{"formula": "cubic NbAs (niobium arsenide)", "sg": "Fm-3m", "xc": "r²SCAN", "N(E) within ~0.2 eV of EF [states/eV per atom]": 0.869, "average vF [10⁵ m/s]": 5.712}
{"formula": "TiZr2NbSi4", "sg": "Pmmm", "xc": "GGA-PBEsol", "E_f [eV/atom]": -0.56}
{"formula": "ZrVSe2Te2", "case": "sheet, +1.6% biaxial strain in its plane", "xc": "GGA-PBEsol", "magnetization M [Bohr magnetons per atom]": 0.23}
{"formula": "trigonal CaCd2As2", "sg": "P-3m1", "case": "-1% biaxial strain in the (0001) plane", "lab value": "unstrained CaCd2As2 (CaAl2Si2 type, P-3m1): density 5.74 g/cm³ (X-ray density, X-ray diffraction); unstrained CaCd2As2 (P-3m1): a = 4.391, c = 7.184 Å", "xc": "GGA-PBE", "lattice parameter along the a axis [angstrom]": 4.407, "c [angstrom]": 7.278, "ρ_calc [g/cm³]": 5.626, "nearest-neighbor distance averaged over all atoms [angstrom]": 2.790, "d_min(As–first shell) [angstrom]": 2.721, "d_max from As to its first coordination shell [angstrom]": 3.066}
{"formula": "tetragonal lanthanum oxychloride", "sg": "P4/nmm", "case": "+3% biaxial strain in the (001) plane, other dimensions held", "xc": "GGA-PBEsol", "strain energy Es [meV atom⁻¹]": 18.88, "average in-plane stress (tensile positive) [GPa]": 5.051}
{"formula": "monoclinic Sn4Hf3GeN8", "sg": "Pm", "case": "+1% biaxial strain in the (100) plane", "xc": "DFT-LDA", "d_max from Sn to its first coordination shell [angstrom]": 2.278, "lattice strain perpendicular to the (100) planes [%]": -0.864}
{"formula": "Al6Te3Se2S", "case": "atomically thin sheet", "xc": "PBE+D3(BJ)", "nearest-neighbor distance averaged over all atoms [angstrom]": 2.495, "separation of the outermost nuclei along the surface normal [angstrom]": 14.82, "lattice parameter along the a axis [angstrom]": 3.882, "unit cell dimension b [angstrom]": 10.11, "average distance from the Al site to its 4 nearest neighbors [angstrom]": 2.557}
{"formula": "hexagonal Lu2Sc2Si3", "sg": "P-6m2", "xc": "GGA-PBEsol", "volume [Å3/atom]": 24.4}
{"formula": "hexagonal CdAg", "sg": "P-6m2", "xc": "GGA-PBEsol", "N(E) within ~0.2 eV of EF [states/eV per atom]": 0.313, "average vF [10⁵ m/s]": 12.23}
{"formula": "monoclinic EuHoFeGe2", "sg": "C2/m", "xc": "PBE+U", "volume [Å3/atom]": 21.9}
{"formula": "monoclinic In2GaAl3N6", "sg": "Cm", "xc": "PET-MAD-S 1.6 (machine-learned potential)", "remark": "without LO-TO splitting", "highest optical phonon frequency at Γ [cm⁻¹]": 751}
{"formula": "rhombohedral Hf2NbCr2N5", "sg": "R3m", "xc": "r²SCAN+rVV10", "magnetization M [Bohr magnetons per atom]": 0.46}
{"formula": "rhombohedral W4Nb", "sg": "R-3m", "xc": "PET-OMAD-S (machine-learned potential)", "volume [Å3/atom]": 16.0}
{"formula": "YAl2", "sg": "Fd-3m", "case": "+1.5% biaxial strain in the (001) plane", "xc": "GGA-PBE", "N(E) within ~0.2 eV of EF [states/eV per atom]": 0.591}
{"formula": "orthorhombic Cr3Nb2WN6", "sg": "Cmmm", "case": "on the lattice of Ti3Nb2WN6", "xc": "GGA-PBEsol", "N(E) within ~0.4 eV of EF [states/eV per atom]": 0.534, "spin polarisation in the vicinity of the Fermi level [%]": 7.18, "max. atomic spin moment ms [μB]": 2.241}
{"formula": "orthorhombic AgCuCrO3", "sg": "Pnna", "xc": "PBE+U", "max. atomic spin moment ms [μB]": 2.950}